Simulation summary

We ran PET-OMat-S (machine-learned potential) on VFeNi2 (P4/mmm) (+1% biaxial strain in the (001) plane) and found that its atomic volume is 11.4 Å^3/atom.
When Ag3In (I4/mmm) is calculated with mBEEF, the atomic volume is 18.4 Å^3/atom. As measured, Ag3In (Pm-3m) has a volume of 17.79 Å³/atom (diffraction).
We ran GGA-PBEsol on CrFe5Pd2 (I4/mmm) (remark: doubtful) and found that its atomic volume is 11.8 Å^3/atom.
When 6H-SiC (relaxed from P63mc) is calculated with r2SCAN-L, the atomic volume is 10.3 Å^3/atom. Experimentally, it has a volume of 10.36 Å³/atom (6-layer polytype, diffraction).